Simulation summary

r²SCAN+D4 run on CaMg₂Se₃ (space group #71) finished: volume = 22.1 Å³/atom
GGA-PBEsol run on Sn₇Ge₄Si (space group #156), +0.8% biaxial strain parallel to (0001) finished: density of states within about 0.4 eV of the Fermi level = 0.133 states/eV per atom, energy relative to the unstrained cell = 1.126 meV/atom, mean in-plane stress, positive in tension = 0.780 GPa
HSEsol+SOC run on Pd3Cu (space group P63/mmc) finished: density of states within about 0.2 eV of the Fermi level = 0.644 states/eV per atom
GGA-PBEsol run on K2AlGaTe4 (space group I-42m) finished: mean electron effective mass = 0.29 m_e
GGA-PBEsol run on calcium ferrate(VI) (CaFeO₄) (space group #88) (remark: without LO-TO splitting) finished: highest zone-center phonon frequency = 859 cm-1
GGA-PBEsol run on HfPtPd2 (space group P4/mmm) finished: formation energy = -0.99 eV/atom
HISS run on NbCo (space group #51) finished: theoretical band gap = 0.00 eV
MACE-MPA-0 (machine-learned potential) run on SrCaZr₂O₆ (space group #44) finished: volume = 14.0 Å³/atom
HSE06 run on KMgRhH6 (space group F-43m) finished: theoretical smallest direct gap = 4.672 eV
PET-MAD-S 1.6 (machine-learned potential) run on LaSc₅N₆ (space group #164) finished: lowest optical phonon at the zone centre (negative if imaginary) = 83.56 cm⁻¹
r²SCAN run on Ga₆P₂As₃Sb (space group #115), +2% biaxial strain parallel to (001) (remark: without LO-TO splitting) finished: highest zone-center phonon frequency = 347 cm-1
HSE06+BSE run on TlGaF₄ (space group #123) finished: binding energy of the lowest direct exciton = 0.974 eV, energy of the lowest bright exciton = 4.954 eV, refractive index at 589 nm with excitons = 1.831
HSE06 run on GaSiCN (space group #156), lattice parameters set to AlSiCN values finished: theoretical smallest direct gap = 4.481 eV
SCAN run on GaAlAs₂ (space group #156), +0.5% biaxial strain parallel to (0001) finished: energy relative to the unstrained cell = 0.604 meV/atom, mean in-plane stress, positive in tension = 0.879 GPa
GFN1-xTB (tight binding) run on In₂AlP₃ (space group #20) (remark: doubtful: the cell isn't fully relaxed) finished: volume = 24.6 Å³/atom
HSE06 run on NaLiO₂ (space group #187) finished: formation energy = -1.06 eV/atom
PET-MAD-S 1.6 (machine-learned potential) run on calcium chloride (CaCl₂) (space group #136) finished: volume = 28.6 Å³/atom; vs experiment: CaCl2 (Pnnm): volume = 28.09 Å³/atom (diffraction)
MS-PBEl run on zinc-blende ZnS (space group #216) finished: volume = 20.2 Å³/atom; vs experiment: volume = 19.09 Å³/atom (diffraction)
SOGGA run on MoWAl (space group #107) finished: resistivity times mean free path, ρλ (in the basal plane) = 12.29 10⁻¹⁶ Ω m², resistivity times mean free path, ρλ (along c) = 6.936 10⁻¹⁶ Ω m²
PET-OMAD-S (machine-learned potential) run on Rb₄H₃Cl (space group #221) finished: shear modulus (Hill average) = 8.72 GPa, Young's modulus (Hill average) = 21.03 GPa, highest zone-centre vibration of the computed cell = 506.9 cm⁻¹, energy of mixing from RbCl and RbH in the Fm-3m structure = 19.32 meV/atom, Poisson's ratio (Hill average) = 0.206, longitudinal speed of sound in a polycrystal = 2.999 km/s
r²SCAN run on K2HfTeO6 (space group Fm-3m) finished: formation energy = -2.28 eV/atom
GGA-PBEsol run on Hf2GeSb3 (space group P-4m2) finished: volume = 21.7 Å³/atom
GGA-PBEsol run on MnRuCoAl (space group #216) finished: theoretical band gap = 0.00 eV
N12 run on Ba₂Zn₃Sn (space group #25) finished: volume = 29.5 Å³/atom
HSE06 run on Ta2AlC (space group R-3m) finished: lowest optical phonon at the zone centre (negative if imaginary) = 117.0 cm⁻¹
MACE-MPA-0+D3(BJ) (machine-learned potential) run on Ca₃BAsO₃ (space group #194) finished: lowest optical phonon at the zone centre (negative if imaginary) = 77.15 cm⁻¹
vdW-DF3-opt1 run on ZrIr₂Li (space group #123) finished: formation energy = -0.58 eV/atom
HSE06 run on BaCa₃BiTe₂Br (space group #71) finished: mean distance from Ca to its 6 nearest neighbours = 3.281 Å
r²SCAN run on NbRu5 (space group Cmmm) finished: volume = 14.3 Å³/atom
r²SCAN+rVV10 run on Pt₂S₂ClF₃ (space group #1) (remark: without LO-TO splitting) finished: highest zone-center phonon frequency = 671 cm-1
r²SCAN run on RuIrGeSi (space group #65) finished: formation energy = -0.29 eV/atom
GGA-PBEsol run on AlNb2Mo3 (space group Cmmm) finished: density of states within about 0.2 eV of the Fermi level = 0.791 states/eV per atom, shear modulus (Hill average) = 75.25 GPa, Young's modulus (Hill average) = 202.0 GPa, Poisson's ratio (Hill average) = 0.342, longitudinal speed of sound in a polycrystal = 5.993 km/s, transverse speed of sound in a polycrystal = 2.938 km/s